Simulation summary

r2SCAN meta-GGA predicts that the (001) surface of WGe2 (space group I4/mmm) has a WF of 4.58 eV.

r2SCAN meta-GGA gives a rhombohedral Ti₃PtN(112̄3) slab (space group R3̄c, no. 167) a WF of 4.19 eV.

r2SCAN meta-GGA predicts that a monoclinic TiW₄(100) slab (space group C2/m, no. 12) has a WF of 3.87 eV.

r2SCAN meta-GGA gives a tetragonal MgZr₃Pd₁₂(114) slab (space group P4/mmm, no. 123) a WF of 4.64 eV.

r2SCAN+rVV10 gives a tetragonal BaSnSb₂(110) slab (space group I4/mcm, no. 140) a WF of 2.47 eV.

r2SCAN meta-GGA predicts that an orthorhombic Sc₃Ge₇(130) slab (space group Cmmm, no. 65) has a WF of 4.44 eV.

r2SCAN meta-GGA predicts that a tetragonal Ti₆ON₂(110) slab (space group P4₂/mnm, no. 136) has a WF of 3.61 eV.

r2SCAN+rVV10 gives a tetragonal HfZn₂Ga(113) slab (space group P4/mmm, no. 123) a WF of 4.04 eV.

r2SCAN meta-GGA gives the (010) surface of Nb2C (space group Pbcn) a WF of 3.33 eV.

r2SCAN meta-GGA predicts that an orthorhombic ThRhCd₂(041) slab (space group Cmcm, no. 63) has a WF of 3.85 eV.

r2SCAN meta-GGA predicts that the (103) surface of Sc2ZrN2 (space group Immm) has a WF of 2.78 eV.

DFT (PBEsol) predicts that an A15 V₃Si(310) slab (space group Pm3̄n, no. 223) has a WF of 4.21 eV. In experiments on V3Si (A15 (beta-tungsten structure), Pm-3n), the work function is 4.4 eV ((001) face, previous measurement quoted).

r2SCAN meta-GGA predicts that a face-centered cubic Ir(331) slab has a WF of 5.08 eV. Experimentally, Ir (fcc, Fm-3m) has a work function of 5.3 eV (polycrystal).

r2SCAN meta-GGA predicts that a trigonal Sc₃PtCu₂(112̄0) slab (space group P3̄m1, no. 164) has a WF of 3.59 eV.

r2SCAN+rVV10 predicts that the (001) surface of Ba2Al (space group C2/m) has a WF of 2.25 eV.

r2SCAN meta-GGA predicts that a trigonal Au₂Cd₃(011̄1) slab (space group P3̄m1, no. 164) has a WF of 4.10 eV.

r2SCAN meta-GGA gives an alpha-Ti(101̄1) slab (space group P6₃/mmc, no. 194) a WF of 3.97 eV. Experiment gives Ti (P63/mmc) a work function of 4.33 eV (clean surface in vacuum).

r2SCAN meta-GGA predicts that the (10-10) surface of Zr2AlC MAX phase (space group P63/mmc) has a WF of 3.39 eV.

r2SCAN meta-GGA gives a tetragonal Fe₅IrSi₂(111) slab (space group P4̄m2, no. 115) a WF of 4.35 eV.

DFT (PBEsol) predicts that an orthorhombic Sr₂Ga(011) slab (space group Pnma, no. 62) has a WF of 2.45 eV.

r2SCAN meta-GGA predicts that an orthorhombic Sr₂Ga₃Sn(110) slab (space group Fmmm, no. 69) has a WF of 3.14 eV.

r2SCAN meta-GGA predicts that a cubic TiTa₂Mo(110) slab (space group F4̄3m, no. 216) has a WF of 4.62 eV.

r2SCAN+rVV10 gives a tetragonal KBa₄O₅(001) slab (space group I4/m, no. 87) a WF of 3.53 eV.

r2SCAN meta-GGA gives a tetragonal Mn₃Fe(212) slab (space group P4/mmm, no. 123) a WF of 4.29 eV.